First-principles data

Formula & Space group & System & Functional & Bulk modulus [GPa] & measured \\
\hline
triclinic HfMg4N8Si2Sn & P1 & - & PET-OMAD-S (machine-learned potential) & 142 & - \\
B11 ZrAg & P4/nmm & - & DFT (r2SCAN) & 115 & - \\
cubic AgPb & Pm-3m & - & MACE-MPA-0 (machine-learned potential) & 45 & - \\
Ti3AuC & Pm-3m & - & DFT (PBE) & 171 & - \\
tetragonal Cl2N2Sr2Ti & I4/mmm & - & SevenNet-0 (machine-learned potential) & 51 & - \\
tetragonal CoCuTa2 & P4/mmm & - & PET-OMat-S (machine-learned potential) & 189 & - \\
NiAs-type MgTe & - & - & MS2 & 52 & - \\
cubic AlAs & Pa-3 & - & PET-OMAD-S (machine-learned potential) & 67 & AlAs (zincblende, F-43m): bulk modulus 77 GPa \\
PbSnS2 & R-3m & - & DFT (LDA) & 65 & - \\
trigonal BInNP & P3m1 & - & PET-MAD-S 1.6+D3(BJ) (machine-learned potential) & 139 & - \\
tetragonal Cd2HfO6Zr & P4/mmm & - & SevenNet-0 (machine-learned potential) & 149 & - \\
cubic AlInLi2 & Fm-3m & keeping the Li2AgAl lattice & PET-MAD-S 1.6 (machine-learned potential) & 59 & - \\
IrNi2Si6 & P-3m1 & - & PET-OMat-S (machine-learned potential) & 154 & - \\
half-Heusler NiSnTi & - & - & DFT (LDA) & 158 & bulk modulus 124.9 GPa \\
tetragonal Co4Ni3 & I4/mmm & - & MACE-MPA-0 (machine-learned potential) & 215 & - \\
Li4Cl3Br & Cmmm & - & vdW-DF2 & 33 & - \\